Calculated properties

Crystal	Symmetry	Theory	Mean atomic volume [Å3/atom]	observed
lithium gallate (LiGaO2)	I4_1/amd	SCAN	8.6	LiGaO2 (Pna21): volume 10.75 Å³/atom (diffraction)